{"compound": "calcium metavanadate", "space_group": "C2/m", "method": "SCAN0", "computed minimum direct energy gap [eV]": 5.538}
{"compound": "CdZn4Se5 (cadmium zinc selenide)", "space_group": "I-4m2", "experiment": "Cd0.2Zn0.8Se (alloy, zincblende, F-43m): band gap = 2.37 eV (film, 300 K, spectroscopic ellipsometry)", "method": "TPSSh", "computed minimum direct energy gap [eV]": 1.851}
{"compound": "Ge1 Hf2 N4", "space_group": "I-42d", "system": "+2.4% axial strain in the [001] direction", "method": "DFT-HSE06", "computed minimum direct energy gap [eV]": 2.809, "strain energy E_s [meV atom⁻¹]": 5.613, "applied uniaxial stress (σ > 0 for tension) [GPa]": 5.719}
{"compound": "In3AlP4", "space_group": "Pmm2", "experiment": "In3AlP4 (alloy, P63mc): band gap = 2.05 eV (nanostructure, 300 K, cathodoluminescence)", "method": "M06-SX", "computed minimum direct energy gap [eV]": 1.989}
{"compound": "cesium orthoborate", "space_group": "P63/m", "method": "HISS", "computed minimum direct energy gap [eV]": 2.575}
{"compound": "GaAl2P3 (gallium aluminum phosphide)", "space_group": "I-4m2", "system": "biaxially strained by -2% in the (001) plane", "method": "DFT-HSE06", "computed minimum direct energy gap [eV]": 2.709}
{"compound": "CdHgS2 (cadmium mercury sulfide)", "space_group": "Pmc21", "system": "cell parameters taken from MgHgS2", "method": "mBJ", "computed minimum direct energy gap [eV]": 1.684}
{"compound": "LiBF4", "space_group": "Cmcm", "method": "DD-RSH-CAM", "computed minimum direct energy gap [eV]": 16.52}
{"compound": "vacancy-ordered double perovskite Cs2PbCl6", "space_group": "Fm-3m", "method": "GW (G0W0@r2SCAN)", "computed minimum direct energy gap [eV]": 3.785}
{"compound": "Sr3Sc2O5Se", "space_group": "P4/mmm", "method": "DFT-HSE06", "computed minimum direct energy gap [eV]": 4.249}
{"compound": "Ag1 Cd1 Cu1 S4 Si1", "space_group": "I-4", "method": "DFT-HSE06", "computed minimum direct energy gap [eV]": 2.122}
{"compound": "Sr6SnS8 (strontium tin sulfide)", "space_group": "Fm-3m", "method": "RS-DDH", "computed minimum direct energy gap [eV]": 2.686}
{"compound": "Ba2LaTaO6", "space_group": "R-3", "system": "+2.4% biaxial strain in the (10-10) plane, other dimensions held", "method": "DFT-HSE06", "computed minimum direct energy gap [eV]": 5.052, "strain energy E_s [meV atom⁻¹]": 15.28, "⟨σ_∥⟩ (tension positive) [GPa]": 6.156}
{"compound": "MgZn3S4", "space_group": "P-43m", "system": "-3% biaxial strain in the (001) plane", "experiment": "Zn0.75Mg0.25S (alloy, P63mc): band gap = 3.95 eV (film, 300 K, optical transmission)", "method": "GW (G0W0@r2SCAN)", "computed minimum direct energy gap [eV]": 3.941}
{"compound": "Ga5 P4 Sb1", "space_group": "Imm2", "system": "under biaxial strain of +1% in the (100) plane, other dimensions fixed", "method": "GLLB-SC", "computed minimum direct energy gap [eV]": 0.998}
{"compound": "CdHgIn2F10", "space_group": "P-1", "method": "DD-r2SCANH", "computed minimum direct energy gap [eV]": 7.028}